Task: estimate the r2SCAN meta-GGA result for RbCuF4 in I4/mcm, #140.
Answer: mean atomic volume 14.4 Å3/atom

Task: estimate the r2SCAN meta-GGA result for Ta3C2N in P6_3/mmc, #194.
Answer: mean atomic volume 11.0 Å3/atom

Task: estimate the DFT-LDA result for PbHfS3 in Pnma, #62.
Answer: mean atomic volume 22.1 Å3/atom
In the lab, it shows a volume of 23.40 Å³/atom (diffraction).

Task: estimate the r2SCAN meta-GGA result for BaBe2B2O6 in P4_2/nmc, #137.
Answer: mean atomic volume 10.1 Å3/atom
Experimentally, BaBe2B2O6 (Fddd) has a volume of 10.89 Å³/atom (diffraction).

Task: estimate the r2SCAN meta-GGA result for ErRe2Si2 in Pmmn, #59.
Answer: mean atomic volume 17.0 Å3/atom

Task: estimate the r²SCAN+U result for SrLaTi2O6 in Imm2.
Answer: mean atomic volume 12.1 Å3/atom

Q: What does r2SCAN meta-GGA give for BaAg2GeS4 in I222?
A: The mean atomic volume is 23.9 Å3/atom.
When BaAg2GeS4 (I-42m) is measured, the volume is 23.36 Å³/atom (diffraction).

Task: estimate the r2SCAN meta-GGA result for K3Ca2La3S8 in R-3m.
Answer: mean atomic volume 27.5 Å3/atom

Q: What does r2SCAN meta-GGA give for Sr2Mn3As2O2 in I4/mmm, #139?
A: The mean atomic volume is 17.7 Å3/atom.

Task: estimate the DFT (PBE) result for Cs3BO3 in Cmcm, #63.
Answer: mean atomic volume 26.6 Å3/atom

Task: estimate the r2SCAN meta-GGA result for WBe6Al2C6 in R-3.
Answer: mean atomic volume 8.0 Å3/atom

Q: What does r2SCAN meta-GGA give for CaLu2HfO6 in Pmn2_1, #31 (no spin)?
A: The mean atomic volume is 11.8 Å3/atom.

Q: What does DFT (PBE) give for GaAl3O6 in R3?
A: The mean atomic volume is 9.1 Å3/atom.

Task: estimate the r2SCAN meta-GGA result for CuNbS2 in P6_3mc, #186.
Answer: mean atomic volume 16.5 Å3/atom

Q: What does r2SCAN meta-GGA give for Er7Ru2Po2 in Imm2, #44?
A: The mean atomic volume is 26.7 Å3/atom.

Task: estimate the r2SCAN meta-GGA result for Rb2AgAu in Fm-3m, #225.
Answer: mean atomic volume 36.0 Å3/atom

Q: What does r²SCAN+U give for NiTc2O8 in P-3m1, #164?
A: The mean atomic volume is 15.7 Å3/atom.

Q: What does r²SCAN+U give for Sr2Co2O5 in Cmcm, #63?
A: The mean atomic volume is 13.0 Å3/atom.
Experiment gives Sr2Co2O5 (Ima2) a volume of 13.36 Å³/atom (diffraction).

Q: What does r2SCAN meta-GGA give for KLaSiSe4 in P2_1, #4?
A: The mean atomic volume is 29.8 Å3/atom.

Task: estimate the r2SCAN meta-GGA result for Li2SiAs2 in P2_12_12_1, #19.
Answer: mean atomic volume 19.2 Å3/atom

Task: estimate the DFT (PBE) result for B3O4Cl in Fdd2, #43.
Answer: mean atomic volume 15.2 Å3/atom

Task: estimate the optB86b-vdW result for Rh4SbTe7 in R3, #146.
Answer: mean atomic volume 22.7 Å3/atom

Task: estimate the r2SCAN meta-GGA result for InHf3N4 in Pm-3m.
Answer: mean atomic volume 12.0 Å3/atom

Task: estimate the r2SCAN meta-GGA result for Pb3Ta2Sb2O13 in Cm, #8.
Answer: mean atomic volume 14.6 Å3/atom